{"compound": "layered perovskite MoSr2O4", "system": "at 2 GPa", "method": "LAK", "volume [Å³/atom]": 14.3}
{"compound": "Al4PAsSb2", "space_group": "Cm", "system": "-1% biaxial strain in the (100) plane", "method": "DFT-PBEsol", "lattice constant a [Å]": 13.88, "lattice constant b [Å]": 4.107, "lattice constant c [Å]": 7.109, "density [g/cm³]": 3.804, "mean distance to the nearest neighbour [Å]": 2.465, "shortest distance from As to its first shell of neighbours [Å]": 2.459}
{"compound": "Ni2PtCoSi4", "space_group": "Pm, monoclinic", "system": "ε_biax = -2% in the (010) plane", "method": "PET-OMat-S (machine-learned potential)", "energy relative to the unstrained cell [meV/atom]": 4.151, "mean in-plane stress, positive in tension [GPa]": -2.540}
{"compound": "zinc-blende cadmium(II) selenide", "measured": "CdSe (F-43m): Young's modulus = 53 GPa (film, on GaSb (211)B substrate, nanoindentation); CdSe (P63mc): shear modulus = 15.29 GPa (polycrystal, 295 K, from pulse-echo speeds of sound)", "method": "DFT-PBE", "shear modulus (Hill average) [GPa]": 15.07, "Young's modulus (Hill average) [GPa]": 40.69, "elastic constant C11 [GPa]": 56.87, "elastic constant C12 [GPa]": 39.49, "elastic constant C44 [GPa]": 21.79}